Calculated properties

Measurements on O2Ta (P42/mnm) find a band gap of 0.3 eV (film, spectroscopic ellipsometry). According to DFT (LDA), O₂Ta (R-3m, no. 166) has a calculated band gap of 0.00 eV.
When unstrained GeMgO3 (Pbca) is measured, the optical gap is 5.68 eV (polycrystal, 295 K, diffuse reflectance). At the hybrid DFT (HSE06) level, orthoenstatite-type GeMgO₃ ((001) plane strained biaxially by -2.25%, remaining dimensions unchanged) shows a calculated smallest direct gap of 5.232 eV, a hole mass (harmonic mean over directions) of 6.278 m_e, an energy relative to the unstrained cell of 10.64 meV/atom and a mean in-plane stress, positive in tension of -7.076 GPa.
At the optB86b-vdW level, Mg₃Ni₂Y (P6/mmm, no. 191) shows a density of states within about 0.2 eV of the Fermi level of 0.617 states/eV per atom.
At the DFT (r2SCAN) level, SrMnO3 (R-3c) (spins alternating (0001) planes) shows a magnetic moment of 0.00 μB per atom.